- CuCoPtPd (No. 47): PET-OMat-S (machine-learned potential) mean atomic volume 14 Å^3/atom
- Pd<sub>2</sub>Pt<sub>7</sub>AuAg (No. 8), biaxially strained by +0.5% in the (010) plane: r2SCAN density of electronic states g(E) within roughly 0.4 eV on either side of the Fermi level 1.227 states/eV per atom, energy relative to the unstrained structure 0.299 meV/atom, mean in-plane stress σ<sub>∥</sub> (positive = tensile) 0.552 GPa
- Rb<sub>2</sub>TeCl<sub>4</sub>Br<sub>2</sub> (No. 139), at the lattice parameters of Cs<sub>2</sub>TeCl<sub>4</sub>Br<sub>2</sub>: WC average electron effective mass 0.66 m0
- Sc3RhNi2Ge3 (Amm2), +2.25% shear strain between [001] and [010]: r2SCAN mean NN distance 2.563 Å, shortest bond length from Sc to its first coordination sphere 2.714 Å, maximum first-shell Sc–neighbour separation r<sub>max</sub> 3.416 Å
- CoFe<sub>2</sub> (No. 63): PBEsol+DMFT long-time d-shell moment in the paramagnet (maximum over sites) 0.924 μ_B, maximum equal-time d-shell moment 2.027 μ_B, ratio of the quasiparticle effective mass to the band mass 2.074
- Mo<sub>5</sub>Ru<sub>3</sub>Ni<sub>2</sub> (No. 8), 10 GPa: r2SCAN mean atomic volume 14 Å^3/atom
- BC<sub>2</sub>V<sub>6</sub> (No. 148), biaxially strained by +1% in the (0001) plane: LDA calculated electronic band gap 0.0 eV
- LiAuH<sub>2</sub>S<sub>2</sub> (No. 6), 3 GPa: PBEsol (remark: doubtful) b-axis lattice constant 4.259 Å
- PtO<sub>2</sub> (No. 205), biaxially strained by -2.4% in the (111) plane: HSE06 calculated electronic band gap 1.1 eV; vs lab value: PtO2 (P-3m1): band gap 1.3 eV (film, optical)
- Mo<sub>5</sub>Ge<sub>3</sub> (No. 140), under uniaxial strain of -1.5% in the [001] direction: r2SCAN mean atomic volume 15 Å^3/atom
- VMoB2 (Amm2): PBEsol ΔH<sub>f</sub> -0.8 eV per atom
- Cr<sub>4</sub>PtPd<sub>2</sub>Ni<sub>3</sub> (No. 99): PBEsol (remark: not the ground state) incompressibility 254 GPa
- Nb2MoO8 (Cmm2), +1% biaxial strain in the (001) plane: HSE06 mean atomic volume 14 Å^3/atom
- Na<sub>4</sub>TeO<sub>5</sub> (No. 79), (110) in-plane biaxial strain of +1%, no out-of-plane cell relaxation: HLE16 calculated electronic band gap 2.5 eV
- Si<sub>3</sub>C<sub>4</sub> (No. 12), strained +1.5% in shear between [100] and [010]: HSE06 calculated electronic band gap 1.5 eV
- NbMn2Ga (Fm-3m), no spin: PBEsol a 5.897 Å, density 8.828 g/cm3, mean NN distance 2.553 Å
- MgTi<sub>3</sub>Fe<sub>4</sub> (No. 166): LDA (remark: doubtful: it includes the strain energy of another functional's geometry) ΔH<sub>f</sub> -0.2 eV per atom
- GeSi<sub>5</sub> (No. 156), under uniaxial strain of -2.4% in the [11-20] direction: PBEsol energy relative to the unstrained structure 6.196 meV/atom, uniaxial stress (tension positive) -3.802 GPa
- Sr<sub>4</sub>Mg<sub>5</sub>La (No. 123): r2SCAN+rVV10 ΔH<sub>f</sub> -0.1 eV per atom
- Co<sub>2</sub>Te (No. 63): r2SCAN+rVV10 density of electronic states g(E) within roughly 0.2 eV on either side of the Fermi level 0.641 states/eV per atom, near-E<sub>F</sub> spin polarization -26.32 %, largest atomic spin magnetic moment 1.869 μ_B
- Cs2RbTl3I6 (C2/m), -1.2% biaxial strain in the (001) plane: PBE0 calculated smallest direct gap 4.595 eV
- SrCF (No. 12), biaxially strained by -3% in the (001) plane: HSE06 a 7.005 Å, b-axis lattice constant 3.988 Å, lattice constant c 7.445 Å, density 3.804 g/cm3, mean NN distance 2.066 Å, shortest bond length from C to its first coordination sphere 1.246 Å
- Hf<sub>2</sub>MoCo<sub>6</sub>Al<sub>3</sub> (No. 123): r2SCAN density of electronic states g(E) within roughly 0.4 eV on either side of the Fermi level 0.333 states/eV per atom, near-E<sub>F</sub> spin polarization 57.68 %, largest atomic spin magnetic moment 1.391 μ_B
- Sc<sub>3</sub>As<sub>2</sub>Se (No. 164), under uniaxial strain of +1.5% in the [11-20] direction: r2SCAN mean atomic volume 21 Å^3/atom